First-principles data

With rigid-ion Morse (force field), we obtain for ZnSiO$_{3}$ (zinc metasilicate) (#8) (uniaxial [001] strain of +1%) an E(ε) − E(0) of 0.386 meV/atom and a longitudinal stress in uniaxial tension (+) or compression (−) of 1.241 GPa.
Calculations on AlAs (aluminum arsenide) (+0.8% equibiaxial strain in (110)) with GFN1-xTB (tight binding) yield a V/N of 21.9 A^3/atom. As measured, unstrained AlAs (F-43m) has a volume of 22.67 Å³/atom (diffraction).
With HSE06@PBE, we obtain for Mo$_{3}$S$_{8}$W (#187) (-1% equibiaxial strain in (0001)) a computed direct gap E$_{g}$,dir of 2.293 eV.
Calculations on Bi$_{2}$CdSi (#156) with PET-MAD-S 1.6 (machine-learned potential) yield an E$_{f}$ of 0.27 eV/atom.
Calculations on IrCuAl3 (P3m1) (-2.4% biaxial strain in the (10-10) plane) with GGA-PBE yield a V/N of 15.2 A^3/atom.
With optB86b-vdW, we obtain for C$_{5}$Nb$_{3}$Ta$_{2}$ (#187) a mean density of states in a window of roughly ±0.2 eV centred on E$_{F}$ of 0.800 states/eV per atom.
Calculations on BiPb$_{2}$S$_{6}$Ta (#12) with PET-OMat-S (machine-learned potential) (remark: without LO-TO splitting) yield a highest optical phonon frequency at Γ of 380 1/cm.
With LDA, we obtain for a sheet of PbSnI6 an EA of 5.54 eV.
With GGA-PBEsol, we obtain for GeIrPd (#129) an E$_{f}$ of -0.25 eV/atom.
With LDA, we obtain for Sn2Ge5C (P3m1) a mean density of states in a window of roughly ±0.2 eV centred on E$_{F}$ of 0.218 states/eV per atom.
Calculations on In3Al3P5As (P3m1) with MACE-MPA-0 (machine-learned potential) yield an E$_{f}$ of -0.38 eV/atom.
Calculations on HfN$_{5}$Ti$_{2}$Zr$_{2}$ (#71) with PET-OMat-S (machine-learned potential) yield a bulk modulus B of 251 GPa.
With GGA-PBE, we obtain for SnSiGe2 (Cm) an a-axis length of 21.72 Å, a unit-cell edge length b of 4.175 Å, a cell length c of 7.253 Å, a mass density of 4.700 g cm⁻³ and a ⟨d$_{NN}$⟩ of 2.489 Å.
With PET-MAD-S 1.6 (machine-learned potential), we obtain for Ge3Si5 (Cm) a V/N of 21.1 A^3/atom.
Calculations on AlMo$_{2}$SnTi$_{4}$ (#166) with GGA-PBE yield a mean density of states in a window of roughly ±0.2 eV centred on E$_{F}$ of 0.539 states/eV per atom.
Calculations on CMoNTi (#8) (-3.6% biaxial (001) strain at constant perpendicular cell length) with SevenNet-0 (machine-learned potential) yield an E(ε) − E(0) of 47.72 meV/atom and an average of the two in-plane principal stresses (tension taken as positive) of -20.81 GPa.